As measured, B1 Pd2 (Pnnm) has a volume of 12.47 Å³/atom (diffraction). When B1 Pd2 [#58] is calculated with PET-MAD-S 1.6 (machine-learned potential), the V/N is 12.7 Å³/atom.